Simulation summary

Pt2AuAg (P2/m), -1.5% biaxial strain in the (001) plane
functional: EAM (force field)
volume: 15 Å³/atom

tetragonal O3 Pb1 Sn1 (P4mm)
functional: LDA
volume: 14 Å³/atom
measured: O3 Pb1 Sn1 (Fd-3m): volume 15.39 Å³/atom (diffraction)